First-principles data

gallium monosulfide (GaS) in Pnnm was studied in HISS, where its theoretical energy gap equals 3.00 eV. In experiments on GaS (P63/mmc), the band gap is 2.55 eV (derivative of transmittance and reflectance spectra).
Within rVV10, trisilver phosphate (Ag3PO4) in P-3m1 is found to have a frequency of the lowest Γ-point optical mode (negative values denote imaginary frequencies) of 34.94 1/cm.
GaAuLa4 in P4/mmm was studied in PBEsol, where its mean atomic volume equals 27.5 Å³/atom.
Within AK13, InTaO4 in C2/m is found to have an average high-frequency dielectric constant of 3.751 and a long-wavelength index of refraction (isotropic average) of 1.937.
SrPb5S6 in C2/m (at 1.5 GPa) was studied in HSE06 (remark: without LO-TO splitting), where its highest phonon wavenumber at q = 0 (without LO–TO splitting) equals 246 1/cm.
Au2ScYGe2 in P3m1 was studied in rev-vdW-DF2, where its mean atomic volume equals 19.8 Å³/atom.
PdMoTa4 in P4/mmm was studied in PBEsol, where its frequency of the lowest Γ-point optical mode (negative values denote imaginary frequencies) equals 75.98 1/cm.
Sb2Al3P5 in I-4m2 (under an applied pressure of 3 GPa) was studied in HSE06, where its theoretical energy gap equals 0.00 eV.
zinc blende gallium mononitride in F-43m ((110)-plane biaxial strain: -2%) was studied in PBEsol on HSE06 bands+SOC, where its electron mobility averaged over all directions at 300 K equals 1941 cm² V⁻¹ s⁻¹, its directionally averaged electron mobility in the plane of the applied strain at T = 300 K equals 1847 cm² V⁻¹ s⁻¹, its μe at 300 K (⊥ strained plane) equals 2130 cm² V⁻¹ s⁻¹, its μp at 300 K (isotropic average) equals 131.4 cm² V⁻¹ s⁻¹, its average hole mobility in the strained plane at 300 K equals 175.9 cm² V⁻¹ s⁻¹ and its mobility of holes along the normal to the strained plane at T = 300 K equals 42.60 cm² V⁻¹ s⁻¹. Experiment gives GaN (zincblende, F-43m) a hole mobility of 350 cm²/(V s) (300 K, p-type, acceptor concentration 1e13 cm-3). Experiment gives unstrained GaN (β, F-43m) an electron mobility of 760 cm²/(V s) (300 K).
Within PBEsol, MgSr2Ba in P4/mmm is found to have a near-Fermi-level density of states (DOS, window half-width ≈ 0.2 eV) of 1.323 states/eV per atom, an average electron speed at the Fermi level of 2.575 10⁵ m/s, a shear modulus (VRH average) of 8.26 GPa, an E_VRH of 20.59 GPa, a c11 of 25.37 GPa and a c12 of 2.58 GPa.
Within PBEsol, Si3C in P-4m2 ((001)-plane biaxial strain: +1.6%, cell clamped out of plane) is found to have a ΔE vs. the undeformed cell of 6.193 meV/atom and a ⟨σ∥⟩ (tension positive) of 4.258 GPa.
BaAu2O2 in I41/amd was studied in LDA, where its mean atomic volume equals 18.1 Å³/atom.
Within r2SCAN, NaSrRhF6 in P312 is found to have an enthalpy of formation of -2.91 eV per atom.
Within PET-OMAD-S+D3(BJ) (machine-learned potential), AlLiCs2Cl6 in Fm-3m ((111)-plane biaxial strain: +0.75%) is found to have a frequency of the lowest Γ-point optical mode (negative values denote imaginary frequencies) of 62.62 1/cm.
Within HSE06, L12 MnNi3 in Pm-3m (+2% uniaxial strain along [001]) is found to have a mean atomic volume of 11.6 Å³/atom. Experiment gives unstrained MnNi3 (Pm-3m) a volume of 11.60 Å³/atom (diffraction).
In3Fe2 in P-3m1 was studied in HSE06, where its theoretical energy gap equals 0.00 eV.